First-principles data

Within r²SCAN, Sb_In in InAs (site fraction 1/16) is found to have a theoretical widest gap near the Fermi level of 0.240 eV and a theoretical gap between filled and empty levels of 0.240 eV. In experiments on undoped InAs (F-43m), the band gap is 0.36 eV.
As_Ge in pyrite-type GeN2 (site fraction 1/8) was studied in HSE06, where its theoretical widest gap near the Fermi level equals 1.354 eV and its theoretical gap between filled and empty levels equals 0.000 eV.
tetragonal NbBiBa2O6 (space group I4/m) was studied in HSE06, where its theoretical widest gap near the Fermi level equals 3.283 eV and its theoretical gap between filled and empty levels equals 3.283 eV. In experiments on NbBiBa2O6 (double perovskite, R-3), the band gap is 2.8 eV (film, 300 K, UV-vis-NIR absorption).
Within PBEsol+D3(BJ), Te_Cl (6-fold site) in tetragonal InCs2Cl5 (space group P4/mmm) (site fraction 1/20) is found to have a theoretical widest gap near the Fermi level of 1.647 eV and a theoretical gap between filled and empty levels of 0.408 eV.
Within r2SCAN+D3(BJ), trigonal ordered Hf0.4Zr0.4Ti0.2Se2 (space group P3m1) is found to have a theoretical widest gap near the Fermi level of 0.305 eV and a theoretical gap between filled and empty levels of 0.305 eV.
Within PBEsol, Cs3RbBr4 (space group Im-3m) is found to have a theoretical widest gap near the Fermi level of 4.186 eV and a theoretical gap between filled and empty levels of 4.186 eV.
Se_S in monoclinic ordered AgInS0.5Te1.5 (space group C2) (site fraction 1/4) was studied in HSE06, where its theoretical widest gap near the Fermi level equals 1.016 eV and its theoretical gap between filled and empty levels equals 1.016 eV.
Within GW (G₀W₀@r2SCAN), vanadium substituting for phosphorus (site 1 of 5) in monoclinic BeP2 (space group C2/c) (site fraction 1/16) is found to have a theoretical widest gap near the Fermi level of 0.359 eV and a theoretical gap between filled and empty levels of 0.359 eV.
Within HSE06, monoclinic Al3Ga3P4As2 (space group Pm) is found to have a theoretical widest gap near the Fermi level of 2.103 eV and a theoretical gap between filled and empty levels of 2.103 eV.
Within HSE06, Ga_Cd in wurtzite-stannite CdCu2GeS4 (site fraction 1/4) is found to have a theoretical widest gap near the Fermi level of 1.217 eV and a theoretical gap between filled and empty levels of 0.000 eV. Experimentally, undoped CdCu2GeS4 (orthorhombic wurtzite-like, Pmn21) has a band gap of 2.05 eV (quoted from earlier experiment).
P substituting for S in cinnabar (HgS) (space group P3221) (1 in 12) was studied in r2SCANh (remark: doubtful), where its theoretical widest gap near the Fermi level equals 1.147 eV. As measured, undoped HgS (hexagonal, P3121) has a band gap of 2.0 eV (300 K).
monoclinic ordered Ga0.4Al0.6As (space group Cm) was studied in WC, where its theoretical widest gap near the Fermi level equals 1.258 eV and its theoretical gap between filled and empty levels equals 1.258 eV.